Calculated properties

Formula; Symmetry; System; Theory; Remark; Result; measured
ScGaO3; P63/mmc; -1.2% biaxial strain in the (11-20) plane; DFT (r2SCAN); -; volume per atom 10.9 Å3/atom; -
Ga3AlSb4; Pmm2; +0.75% uniaxial strain along [010]; DFT-PBEsol; -; volume per atom 28.9 Å3/atom; -
Ba3TaTi2O9; Cmmm; -; SevenNet-l3i5 (machine-learned potential); -; enthalpy of formation -3.05 eV atom⁻¹; -
Ga3AsSb2; I-4m2; +2.4% uniaxial strain along [001]; PBEsol0; -; calculated bandgap 1.19 eV; -
NiSi2; Fm-3m; -; PET-OMat-S (machine-learned potential); -; volume per atom 13.3 Å3/atom; volume = 13.17 Å³/atom (diffraction)
ZrSnTe4; -; two-dimensional (2D) nanosheet, under an in-plane biaxial strain of +1%; MACE-MPA-0 (machine-learned potential); -; "E_strain 1.351 meV per atom; average in-plane stress (tensile positive) 0.419 N/m"; -
CuAu-I ordered InGaAs2; P-4m2; +3% uniaxial strain along [110]; DFT-PBEsol; -; avg. transverse strain εT -0.974 %; -
Cu3TeS3Cl; R3m; under biaxial strain of +1.6% in the (0001) plane; DFT (r2SCAN); -; lowest q = 0 optical phonon frequency ν_opt (minus sign if imaginary) 54.47 cm-1; -
diamond (C); -; under biaxial strain of -2% in the (001) plane; DFT-PBEsol; -; lowest q = 0 optical phonon frequency ν_opt (minus sign if imaginary) 1342 cm-1; -
Sn5Zn3S7Se; P3m1; -; PET-OMat-S (machine-learned potential); without LO-TO splitting; highest-frequency Γ mode without LO–TO splitting 327 cm-1; -
In2GaSe4; -; two-dimensional (2D) nanosheet; DFT-PBEsol; doubtful; electron work function 4.16 eV; -
HfSi5N8; R-3m; -; SevenNet-l3i5+D3(BJ) (machine-learned potential); without LO-TO splitting; highest-frequency Γ mode without LO–TO splitting 942 cm-1; -
ordered PbS0.5Se0.25Te0.25; Pm; -; r²SCAN+rVV10; -; conduction-band effective mass 0.46 m₀; -
Ta3VSe10; Pm; -; revPBE; -; electronic DOS in a window of about ±0.4 eV centered on the Fermi energy 0.556 states/eV per atom; -
RuNi2Ge6; P-3m1; -; DFT (LDA); -; "GH 29.27 GPa; aggregate Young's modulus Y (VRH) 81.91 GPa; elastic stiffness constant C11 169.2 GPa; elastic stiffness constant C12 121.7 GPa; elastic stiffness constant C13 109.7 GPa; elastic stiffness constant C33 198.4 GPa"; -
eta′-Cu6Sn5; -; under biaxial strain of +1% in the (001) plane; DFT-PBEsol; -; "longest Sn bond length in the first coordination shell 2.838 Å; strain component in the direction normal to (001) -0.871 %"; -
SnGeO3; C2/m; +0.75% biaxial strain in the (001) plane; rev-vdW-DF2; -; "directionally averaged hole effective mass (harmonic mean) 0.511 m₀; E_strain 0.623 meV per atom; direction-averaged in-plane stress σip (positive for tension) 1.217 GPa"; -
KCrAs2O7; C2; -; DFT-PBEsol; -; volume per atom 17.7 Å3/atom; -
marcasite-type RuAs2; Pnnm; -; DFT (r2SCAN); -; calculated bandgap 0.61 eV; band gap = 0.69 eV (powder, temperature-dependent resistivity)
ScGaZnO4; R3m; -; SevenNet-l3i5 (machine-learned potential); -; enthalpy of formation -2.33 eV atom⁻¹; -
PbSi2; P3m1; -; RPBE; -; electronic DOS in a window of about ±0.2 eV centered on the Fermi energy 0.102 states/eV per atom; -
SI2; P4_2/mnm; using the SeI2 cell parameters; r²SCAN+D3(BJ); -; "nearest-neighbor distance averaged over all atoms 2.714 Å; average of the 4 shortest interatomic distances from the S site 2.714 Å"; -
ordered Ta0.5Nb0.5O2; P2_1/c; -; SevenNet-l3i5 (machine-learned potential); -; volume per atom 12.2 Å3/atom; -
stannite Cu2FeSnS4; -; uniaxially strained by +4.5% along [110]; WC; -; "electronic DOS in a window of about ±0.2 eV centered on the Fermi energy 0.376 states/eV per atom; spin polarization near the Fermi level -57.77 %; maximum spin magnetic moment on a single atom 3.100 μ_B"; -
Pt3PdGe2Si2; Pm; -; DFT-PBE; doubtful: it includes the strain energy of another functional's geometry; enthalpy of formation -0.55 eV atom⁻¹; -
PtTe2; P-3m1; -; rev-vdW-DF2; -; volume per atom 25.1 Å3/atom; volume = 24.43 Å³/atom (diffraction)
novgorodovaite (CaCH2O3Cl); -; under biaxial strain of -0.5% in the (001) plane; DFT (r2SCAN); doubtful; conduction-band effective mass 3.42 m₀; -
NbTiSi4; Amm2; -; DFT (r2SCAN); doubtful: it includes the strain energy of another functional's geometry; enthalpy of formation -0.47 eV atom⁻¹; -
rock salt PbSe; -; at 2 GPa; r²SCAN+rVV10; -; calculated bandgap 0.46 eV; PbSe (halite, Fm-3m) at ambient pressure: band gap = 0.26 eV (298 K)
marcasite-type RuP2; -; -; DFT (LDA); -; B0 208 GPa; -
ordered Ge0.75Si0.25; Cm; shear strain of +4.5% between the [001] and [010] directions; MACE-MPA-0 (machine-learned potential); -; "E_strain 7.882 meV per atom; shear stress τ 2.485 GPa"; -
rock-salt YSe; Fm-3m; -; PET-MAD-S 1.6 (machine-learned potential); without LO-TO splitting; highest-frequency Γ mode without LO–TO splitting 203 cm-1; -